{"compound": "CoIr2Ba", "space_group": "R3m, rhombohedral", "method": "PBEsol", "single-crystal elastic constant C12 [GPa]": 118.0, "single-crystal elastic constant C13 [GPa]": 23.06, "single-crystal elastic constant C33 [GPa]": 138.3, "single-crystal elastic constant C44 [GPa]": 13.53, "largest on-site spin moment [μB]": 1.481, "Hill-averaged Poisson ratio": 0.319}
{"compound": "Ga2AgZr", "space_group": "P4/mmm, tetragonal", "system": "pressure: 4.5 GPa", "method": "r²SCAN+SOC", "volume [Å3/atom]": 16.9}
{"compound": "K2CsAs", "space_group": "Fm-3m, cubic", "method": "LDA", "volume [Å3/atom]": 32.0}
{"compound": "BeO", "space_group": "Pm-3n", "system": "at 10 GPa", "method": "r²SCAN", "volume [Å3/atom]": 8.0, "measured": "BeO (P63mc) at ambient pressure: volume = 6.90 Å³/atom (diffraction)"}
{"compound": "Cu4S3O", "space_group": "I-42m, tetragonal", "method": "PBEsol", "D(E) averaged from about 0.4 eV below to about 0.4 eV above E_F [states/eV per atom]": 0.422, "maximum zone-centre vibrational frequency of the computational cell [1/cm]": 398.2, "mixing enthalpy with respect to P42/mmc CuO and P42/mmc CuS [meV/atom]": 51.62}
{"compound": "AuSr2P", "space_group": "R-3m, rhombohedral", "method": "rMS-RPBEl", "remark": "doubtful", "reciprocal of the direction-averaged inverse hole effective mass [m0]": 0.728}
{"compound": "ScNbO4", "space_group": "C2/m", "method": "PBEsol", "remark": "doubtful", "reciprocal of the direction-averaged inverse hole effective mass [m0]": 5.761}
{"compound": "ZnNa2SiS4", "space_group": "I-4, tetragonal", "method": "HSE06", "calculated band gap [eV]": 4.44}